Task: estimate the HSEsol result for ordered RuGe0.5Si0.5 (110) [Fm-3m] (t_film = 4.2 Å).
Answer: work function φ 4.82 eV

Q: What does DFT-r2SCAN give for yttrium(III) phosphate (YPO4) [P6222]?
A: The atomic volume is 20.4 Å3/atom.
Experiment gives YPO4 (I41/amd) a volume of 11.87 Å³/atom (diffraction).

Q: What does HISS give for ZrRh2Cu [P4/mmm]?
A: The DOS within ~0.4 eV of E_F is 0.406 states/eV per atom.

Task: estimate the DFT-r2SCAN result for Rh2Pd3 (0001) [R-3m] (t_film = 11.1 Å).
Answer: work function φ 5.28 eV

Q: What does DFT-HSE06 give for a Va_In[0] center (next to 1 Au, 1 Cu and 6 Sn) in AuCuInSn3 [P3m1] (36-atom supercell, elemental reference states) (remark: doubtful: it includes the strain energy of another functional's geometry)?
A: The formation energy is 0.25 eV.

Task: estimate the BEEF-vdW result for FeCo4Ni8 (110) [C2/m] (t_film = 9.5 Å).
Answer: DOS within ~0.2 eV of E_F 1.205 states/eV per atom, spin polarization near the Fermi level -76.33 % and largest local magnetic moment (spin contribution) 2.779 Bohr magnetons

Q: What does DFT-r2SCAN give for the (110) surface of Ti2MoAu [P4/mmm] (11.3 Å film)?
A: The E_surf is 2.04 J m-2.

Q: What does WC give for the (010) surface of Ti3Ru3Ni2Al2 [Amm2] (4.1 Å film) (remark: doubtful: it includes the strain energy of another functional's geometry)?
A: The E_surf is 2.44 J m-2.

Task: estimate the DFT-PBEsol result for V substituting for Nb in a sheet of NbOBr2 (1 in 8).
Answer: conduction band minimum below the vacuum level 4.86 eV

Q: What does MACE-MPA-0 (machine-learned potential) give for Ir2NiCu2Al5 [Amm2] (remark: without LO-TO splitting)?
A: The highest Γ-point phonon frequency is 342 cm-1.

Task: estimate the MACE-MPA-0 (machine-learned potential) result for Fe2CoNi4 [I4/mmm].
Answer: single-crystal elastic constant C44 118.8 GPa, ν (Hill average) 0.325, aggregate compressional wave velocity V_P 5.665 km/s, polycrystalline shear wave velocity 2.882 km/s and θ_D from elastic constants 428.9 K

Task: estimate the DFT-PBEsol result for V3Cr2Al2 (11-20) [R-3m] (t_film = 10.5 Å).
Answer: DOS within ~0.2 eV of E_F 1.008 states/eV per atom, spin polarization near the Fermi level 8.24 % and largest local magnetic moment (spin contribution) 1.553 Bohr magnetons

Task: estimate the DFT (LDA) result for an atomically thin sheet of HfSeHBr [R3m] (thickness of 2 layers) (remark: doubtful).
Answer: ionization potential (IP) 6.29 eV

Task: estimate the HISS result for Co4ZnGa3 (11-20) [R-3m] (t_film = 6.0 Å) (remark: doubtful: the cells may be in different spin or electronic states, so their differences needn't come from the stated change).
Answer: magnetization M 0.85 Bohr magnetons per atom

Task: estimate the MS-B86bl result for a Pt_Ni center in NbNi2Zn3 [P4/mmm] (substituted fraction x = 1/8).
Answer: DOS within ~0.4 eV of E_F 0.519 states/eV per atom

Q: What does DFT-r2SCAN give for a Cl_S center (site 1 of 3) in La3CrAlS7 [P63] (substituted fraction x = 1/14)?
A: The cell parameter a is 10.38 Å, the c is 5.930 Å, the mean separation between the doped site and its nearest neighbour (NN) is 2.247 Å and the atomic volume change ΔΩ/Ω_0 is 0.472 %.

Task: estimate the SOGGA result for a neutral Zn vacancy (14-fold site) in YCo2Zn10 [C2/m] (26-atom cell, from the pure elements) (remark: doubtful: it includes the strain energy of another functional's geometry).
Answer: formation energy 1.57 eV

Task: estimate the r2SCAN+SOC result for a Cd_Ca center in Ca2YAu2AgIn3 [Cm] (substituted fraction x = 1/6) (remark: doubtful: it includes the strain energy of another functional's geometry).
Answer: substitution energy E_sub 1.62 eV

Q: What does r2SCAN+rVV10 give for Y2SSeH2 (11-20) [P-3m1] (t_film = 7.5 Å)?
A: The ionization potential (IP) is 5.38 eV.

Q: What does r2SCAN+D3(BJ) give for an O_i[0] center in ordered SnS1.5Te0.5 [P1] (24-atom supercell, elemental reference states)?
A: The formation energy is -1.13 eV.

Q: What does DFT-r2SCAN give for a Co_Zn center in stannite-type Cu2ZnSiTe4 (substituted fraction x = 1/4)?
A: The calculated maximum bandgap in the neighbourhood of the Fermi energy is 0.251 eV and the calculated energy gap between occupied and unoccupied states is 0.251 eV.
As measured, undoped Cu2ZnSiTe4 (tetragonal, I-42m) has a band gap of 1.47 eV.

Q: What does DFT-PBEsol give for a Li_Pd center (4-fold site) in dipalladium silicide (Pd2Si) [P31m] (substituted fraction x = 1/18)?
A: The DOS within ~0.4 eV of E_F is 0.193 states/eV per atom.

Task: estimate the DFT-r2SCAN result for HfFeCo4 [F-43m].
Answer: cell parameter a 6.708 Å

Task: estimate the HSE06+D3 result for ordered In0.5Ga0.5Te [P3m1].
Answer: cell parameter a 4.192 Å and c 35.46 Å

Task: estimate the DFT-PBEsol result for ordered Zr2.5Ti0.5Pt2Ni [Pm].
Answer: E_f -0.85 eV/atom

Task: estimate the DFT-r2SCAN result for a Ta_Ti center in TiMo2Al8 [Cm] (substituted fraction x = 1/5).
Answer: DOS within ~0.4 eV of E_F 0.379 states/eV per atom

Q: What does HSE12+SOC give for a Te_S center in ordered Cd0.5Hg0.5S0.25Se0.75 [P3m1] (substituted fraction x = 1/4)?
A: The calculated maximum bandgap in the neighbourhood of the Fermi energy is 0.807 eV and the calculated energy gap between occupied and unoccupied states is 0.807 eV.

Q: What does DFT-PBEsol give for a Hf_Nb center (next to 2 As and 4 P) in ordered Ta0.5Nb0.5As0.5P0.5 [P1] (substituted fraction x = 1/12)?
A: The cell parameter a is 3.374 Å, the length of lattice vector b is 3.377 Å, the c is 17.39 Å, the ⟨d⟩ from the doped site to its 6 NNs is 2.602 Å and the atomic volume change ΔΩ/Ω_0 is 0.469 %.

Task: estimate the DFT-HSE06 result for BiInS3 (001) [Pnma] (t_film = 6.5 Å).
Answer: calculated bandgap energy 2.74 eV
When BiInS3 (Pnma) is measured, the band gap is 1.3 eV (film, 500 nm, optical absorption).

Task: estimate the MACE-MPA-0 (machine-learned potential) result for MnFe2Co8Ni [Cmm2].
Answer: lowest optical phonon frequency at Γ (imaginary shown as negative) 135.9 cm-1

Task: estimate the DFT-r2SCAN result for Sc4TiIr5 [P4/mmm].
Answer: atomic volume 16.3 Å3/atom

Task: estimate the DFT-PBEsol result for S substituting for Te (site 1 of 2) in La8GeP3Te4 [R-3m] (1 in 8).
Answer: substitution energy E_sub -0.89 eV